Calculated properties

Ni3Sn-type Ni₃In (biaxially strained by +1.5% in the (0001) plane) was studied in DFT-PBEsol, where its magnetization M equals 0.12 μB per atom.
Mn₂Pd₅Cu (I4/mmm) was studied in DFT-PBEsol, where its magnetization M equals 1.07 μB per atom.
Within DFT-PBEsol, HfCr2In (P4/mmm) (remark: not the ground state) is found to have a magnetization M of 1.11 μB per atom.
Within DFT (r2SCAN), Mn₃Co₂Ni₇ (Pmmm) is found to have a magnetization M of 1.52 μB per atom.
Mn₃Se₄ (Fd3̄m) was studied in HSE12s, where its magnetization M equals 0.43 μB per atom.
UAsTe (P4/nmm) (biaxially strained by +1.5% in the (001) plane) was studied in DFT (r2SCAN), where its magnetization M equals 0.85 μB per atom. When unstrained UAsTe (I4/mmm) is measured, the saturation moment per atom is 0.43 μB (magnetization).
Within BEEF-vdW, CuGeF₆ (R3̄) is found to have a magnetization M of 0.12 μB per atom.
Within DFT-PBEsol, TaCo₆Cu (P4/mmm) ([001] axis strained uniaxially by +2%) is found to have a magnetization M of 0.91 μB per atom.
Within DFT-PBEsol, Fe6CoNi5 (P2/m) (at 6 GPa) is found to have a magnetization M of 1.61 μB per atom.
Within HISS, manganese gallium sulfide (MnGa₂S₄) (P3̄m1) (remark: not the ground state) is found to have a magnetization M of 0.71 μB per atom.
Within DFT (r2SCAN), MnFe₄Co₃ (Pmm2) is found to have a magnetization M of 2.32 μB per atom.
Within DFT (r2SCAN), Fe₃Ir₂PdNi₆ (Pmm2) (biaxially strained by +1.2% in the (001) plane) is found to have a magnetization M of 1.25 μB per atom.
Fe₅Pt₂ (C2/m) was studied in DFT-PBEsol, where its magnetization M equals 2.00 μB per atom.
Within PBEsol+SOC, digadolinium carbide (Gd₂C) (R3̄m) is found to have a magnetization M of 5.06 μB per atom. As measured, Gd2C (R-3m) has a saturation moment per atom of 5.2 μB (anti-CdCl2-type layered rhombohedral, single crystal, 2 K, vibrating sample magnetometry).
Within DFT (r2SCAN), cesium trichlorocobaltate(II) (CsCoCl₃) (P6₃/mmc) is found to have a magnetization M of 0.60 μB per atom.
Ca2ScMoO6 (C2/m) was studied in DFT (r2SCAN) (remark: doubtful), where its magnetization M equals 0.10 μB per atom.